* Y2Ni2Ga [Immm]: r²SCAN volume 18.4 Å^3/atom
* Sr16Al24O48Se3Br [F-43m]: r²SCAN volume 17.7 Å^3/atom
* Y2Ir2Al [Immm]: r²SCAN volume 20.2 Å^3/atom
* Sr7Ti6Ir2NbO24 [P1]: r²SCAN volume 12.0 Å^3/atom
* BaMg3Ga2 [C2/m]: MS2 volume 25.3 Å^3/atom
* TiGaAl2 [P4/mmm]: r²SCAN volume 15.3 Å^3/atom
* W26Os [Im-3m], no spin: r²SCAN volume 15.8 Å^3/atom
* ScHf5N5 [C2/m]: r2SCAN+rVV10 volume 12.5 Å^3/atom
* V12CuGe3 [Pmmm]: r²SCAN volume 13.3 Å^3/atom
* Zr2GeTe [P6_3/mmc]: r2SCAN+rVV10 volume 23.4 Å^3/atom
* Ti6GaC [R-3]: GGA-PBEsol volume 15.1 Å^3/atom
* Sr3AgSn3 [C2/m]: GGA-PBEsol volume 30.4 Å^3/atom
* GaTi15O32 [P-4m2]: GGA-PBEsol volume 11.3 Å^3/atom
* Hg2CdS3 [Cc]: r2SCAN+rVV10 volume 25.4 Å^3/atom
* Ca2CuGe2 [C2/m]: r2SCAN+rVV10 volume 20.9 Å^3/atom
* Nb3AsTe3 [P6_3/m]: GGA-PBEsol volume 23.5 Å^3/atom
* K2ZrTe3 [P21/m]: r²SCAN volume 35.5 Å^3/atom
* fcc elemental rubidium: r2SCAN+rVV10 volume 92.2 Å^3/atom [experiment: Rb (Im-3m): volume 88.37 Å³/atom (77 K, diffraction)]
* BiCu8Mg4Ge4Te15 [Cm]: HSEsol volume 27.8 Å^3/atom
* VTe3 [Cmcm]: r2SCAN+rVV10 volume 25.2 Å^3/atom
* YbBr2 [Pbca]: r²SCAN volume 29.5 Å^3/atom [experiment: YbBr2 (Pnnm): volume 33.46 Å³/atom (diffraction)]
* LaNi2In [Pmma]: r²SCAN volume 19.3 Å^3/atom
* Be15MoO16 [I-43m], no spin: r²SCAN volume 7.3 Å^3/atom
* Ti16Fe15Bi [Fm-3m]: r²SCAN volume 14.1 Å^3/atom